Computed values

compound & space group & case & measured & method & remark & result \\
\hline
Cu$_2$GaInSe$_4$ & I-4 & - & - & LDA & - & volume 22.4 Å³/atom \\
BiNaO$_6$TiZr & Cm & - & - & r²SCAN & doubtful & hole mass (harmonic mean over directions) 1.747 m_e \\
AlCuO$_6$Ti$_2$ & R3 & - & - & PET-MAD-S 1.6 (machine-learned potential) & - & volume 9.8 Å³/atom \\
Ta3NbSe10 & Cm & - & - & MACE-MPA-0 (machine-learned potential) & - & formation energy -0.43 eV/atom \\
CdPtS$_2$ & P4/mmm & - & - & MACE-MPA-0 (machine-learned potential) & - & shear modulus (Hill average) 30.26 GPa; Young's modulus (Hill average) 83.16 GPa; elastic constant C11 147.0 GPa; elastic constant C12 106.6 GPa; elastic constant C13 69.26 GPa; elastic constant C33 208.7 GPa \\
fcc Cr & - & - & volume = 12.46 Å³/atom (diffraction) & PET-OMat-S (machine-learned potential) & - & volume 11.8 Å³/atom \\
HfO$_6$Sr$_2$Ti & P4/mmm & - & - & CHGNet 0.3.0 (machine-learned potential) & - & volume 13.2 Å³/atom \\
PPbSY & P4/mmm & under biaxial strain of +2.4% in the (001) plane & - & SevenNet-0 (machine-learned potential) & - & volume 25.5 Å³/atom \\
AlTi & P-6m2 & - & - & MEAM (force field) & - & volume 16.8 Å³/atom \\
Mo$_3$N$_6$Ti$_2$Zr & P3m1 & - & - & BLYP & - & density of states within about 0.4 eV of the Fermi level 0.543 states/eV per atom \\
β-N$_4$Si$_3$ & - & relaxed from P63/m & N4Si3 (amorphous): band gap = 5.0 eV (298 K) & GFN1-xTB (tight binding) & - & calculated band gap 4.86 eV \\
Si2N2O & Cmc21 & +0.5% biaxial strain in the (001) plane & - & PBE & - & electron effective mass 0.45 m_e \\
rock-salt InTe & - & under 4 GPa pressure & - & PBEsol & - & density of states within about 0.2 eV of the Fermi level 0.445 states/eV per atom \\
CrISb & P-6m2 & - & - & r²SCAN & - & density of states within about 0.2 eV of the Fermi level 0.754 states/eV per atom; spin polarisation near the Fermi level 73.71 %; largest spin moment on one atom 3.926 μB \\
BrCa$_2$N & R-3m & under biaxial strain of +2.25% in the (0001) plane & - & LDA & - & volume 19.9 Å³/atom \\
ordered W$_{0.75}$Mo$_{0.25}$ & C2/m & R-3m-ordered & - & EAM (force field) & - & energy relative to the P2/m order 0.377 meV/atom \\
MgZnO2 & P-4m2 & -1.5% biaxial strain in the (001) plane & - & PBE & - & static dielectric constant 7.6 \\
rhombohedral Sb & R-3m & ε$_{biax}$ = +2% in the (0001) plane, all other strains zero & - & PBEsol & - & lowest optical phonon at the zone centre (negative if imaginary) 84.24 cm⁻¹ \\
Ge$_2$HfO$_8$Zr & Pmm2 & under 7.5 GPa pressure & - & PBEsol & - & lattice constant a 3.358 Å; lattice constant b 3.427 Å; lattice constant c 10.45 Å; density 7.497 g/cm³; mean distance to the nearest neighbour 1.935 Å; mean distance from the Ge site to its 4 nearest neighbours 1.897 Å \\
Al$_2$BiO$_6$Sc & R3 & - & - & mBJ & - & hole mass (harmonic mean over directions) 1.637 m_e \\
CdGeHfMgO$_6$ & R3 & - & - & SevenNet-0 (machine-learned potential) & - & shear modulus (Hill average) 79.11 GPa; Young's modulus (Hill average) 205.4 GPa; elastic constant C11 294.8 GPa; elastic constant C12 126.8 GPa; elastic constant C13 111.1 GPa; elastic constant C33 246.7 GPa \\
CNa$_6$Te & P-6m2 & - & - & PBEsol & - & lattice constant a 5.040 Å; lattice constant c 9.101 Å; density 2.302 g/cm³; mean distance to the nearest neighbour 2.693 Å \\
BaO$_6$PbSn$_2$ & I4mm & - & - & LDA & doubtful: it includes the strain energy of another functional's geometry & formation energy -2.13 eV/atom \\
BaGe & Cmcm & - & - & PBE+SOC & doubtful & mean Fermi velocity 3.096 10⁵ m/s \\